DFT results

## monoclinic GaAlO<sub>3</sub> (C2/m)
r2SCAN meta-GGA results
ε<sub>∞</sub> (r2SCAN): 3.34

## LiBiO<sub>2</sub> (R-3m)
r2SCAN+rVV10 results
volume: 13 Å3/atom
measured: LiBiO2 (Ibam): volume = 14.51 Å³/atom (diffraction)

## CsCaPt<sub>5</sub>Sb<sub>2</sub> (P4/mmm)
r2SCAN+rVV10 results
volume: 23 Å3/atom

## Yb<sub>3</sub>Si<sub>5</sub> (P-62m)
r2SCAN+rVV10 results
net magnetic moment μ: 0.0 Bohr magnetons per atom